Computed values

According to r2SCAN, a germanium–oxygen divacancy (V_Ge–V_O) in rutile germanium dioxide (energetically preferred configuration in each charge state) (remark: not checked against measurements) has a relaxation volume ΔV_rel of the -2 charge state, Fermi energy at the valence band edge of 6.5 Å^3, a relaxation volume in charge state -2 with the Fermi level at the conduction band minimum of -9.9 Å^3, a dE_f/dε_∥ ((001) biaxial strain, tension positive, charge state -2, EF = E_VBM) of -200 meV/% and a first derivative of the defect formation energy with respect to tensile strain, [100] uniaxial stress, q = -2, Fermi level pinned at the top of the valence band of -53 meV/%.
At the LAK on r2SCAN geometries level, an In atom (bonded to 5 O at 2.07 to 2.21 Å) in amorphous InGaZnO4 of low density (5.24 g/cm³) (defect-free, quenched sample 1) (remark: such values missed their lab check, which had only other elements; a learned potential made the glass) shows a ¹¹⁵In C_Q of 273 MHz.
According to ωB97X-D3(BJ), gaseous TaCl4I (name: tetrachloroiodotantalum) has a zero-point vibrational energy of 0.165 eV, a lowest harmonic wavenumber ν̃_min of 50 cm⁻¹ and a highest normal-mode frequency (harmonic) of 421 cm⁻¹.
According to r2SCAN, an O atom (of a hydroxyl; neighbours Zn at 1.97 Å (which has 4 O), In at 2.28 Å (6 O), In at 2.45 Å (6 O); H at 0.992 Å; 0.99 Å from the defect) at interstitial H (charge -1; as a hydroxyl; nearest metals In at 2.6 Å, Zn at 2.6 Å, In at 2.7 Å, In at 2.8 Å and Zn at 2.9 Å) in amorphous In-Ga-Zn oxide (In:Ga:Zn = 10:1:1) (remark: such values missed their lab check; a learned potential made the glass; it may ionize in a larger cell; metals trap two of the electrons, and in HSE06 such forms are almost never as stable as charge +1) has an oxygen-17 quadrupolar coupling C_Q of -4.74 MHz and an asymmetry parameter of the nuclear quadrupole interaction of 0.42.
According to r2SCAN+rVV10//rev-vdW-DF2, AlClI2 adsorbed on the Al-terminated Al3Ta(110) surface (remark: the same calculation in rev-vdW-DF2 missed its lab check on binding energies) has a harmonic Gibbs free energy of adsorption at 10 Pa and 200 °C of -1.29 eV, a harmonic Gibbs free energy of adsorption at 10 Pa and 300 °C of -1.02 eV and a harmonic Gibbs free energy of adsorption at 10 Pa and 400 °C of -0.75 eV.
According to scalar-relativistic r2SCAN, an isolated Nb⁰–Bi⁰ atom pair (lowest electronic state obtained, classical binary collision, repulsive part of the potential only, bismuth on niobium at rest, incident energy in the lab frame) (remark: not checked against measurements) has a nuclear contribution to the stopping cross section at 325 eV of 818 eV Å², a nuclear contribution to the stopping cross section at 975 eV of 1550 eV Å², a nuclear contribution to the stopping cross section at 3249 eV of 2920 eV Å² and a nuclear contribution to the stopping cross section at 9748 eV of 4860 eV Å².
According to HSE06 on r2SCAN+rVV10 geometries, an (010)-oriented 180° domain boundary in polar orthorhombic Hf0.75Zr0.25O2, space group Pca2_1 (with the tetragonal pattern kept and the polar layers in register, cations ordered with one Zr in each 12-atom cell) (remark: not checked against measurements) has a calculated band gap Eg (of a single domain, on the supercell's k-mesh) of 5.82 eV, a calculated band gap Eg (with the walls, on the supercell's k-mesh) of 5.72 eV, a ΔEv (relative to single domain) of 0.12 eV and an Ec − Ec(single domain) of 0.03 eV.
At the HSE06 on r2SCAN geometries level, C on Ga's site at the Ga core of the 30° Shockley partial in GaAs (F-43m) (Burgers vector 1/6⟨112⟩, line along ⟨110⟩, glide plane (111), core structure: glide set, with its core atoms paired along the line, one defect per 16.0 Å of line) (remark: the same calculation in r2SCAN missed its lab check in Si; includes the potential of a charged line, which depends on the cell) shows a defect–dislocation interaction energy, attraction counted as positive, Fermi energy 0.42 eV above the valence band edge of 1.35 eV and a defect–dislocation interaction energy, attraction counted as positive, Fermi energy 1.27 eV above the valence band edge of 1.41 eV.
According to r2SCAN, La2Pd2Pb (P4/mbm) has a cell length a of 8.036 Å and a cell length c of 3.920 Å. In the lab, La2Pd2Pb (P4/mbm) shows a = 7.951, c = 3.934 Å (diffraction).
According to PBE0-D3(BJ)//ωB97X-D3(BJ), the gas-phase electron-impact dissociative ionization SiH2(NSi2H6) + e⁻ → H⁺ + SiH(NSi2H6) + 2e⁻ (remark: not checked against measurements) has a thermochemical reaction threshold ΔE(0 K) of 16.03 eV.
According to ωB97X-D3(BJ), gaseous GaCl3(py)⁺ (doublet, cation of: trichloro(pyridine)gallium) has a q_Hirshfeld(Ga) of 0.51 e, a least positive chlorine partial atomic charge (Hirshfeld) of -0.12 e, a most positive chlorine Hirshfeld atomic charge of 0.05 e, a Hirshfeld charge on the pyridine ligand of 0.51 e, an integrated spin density on the Ga atom (Hirshfeld partitioning) of 0.01 and a min. Hirshfeld spin on one Cl atom of 0.00.
At the rev-vdW-DF2//r2SCAN+rVV10 level, the reaction SiMe3(NMe2) → SiMe3* + NMe2* (SiMe3(NMe2) = (dimethylamino)trimethylsilane) on amorphous TiO2 with 4.1 OH per 100 Å² of surface (1.46 nm² supercell) (remark: not checked against measurements; one patch of a glass that a learned potential made) shows an energy change from isolated reactants to adsorbed products, surface annealed of -1.13 eV.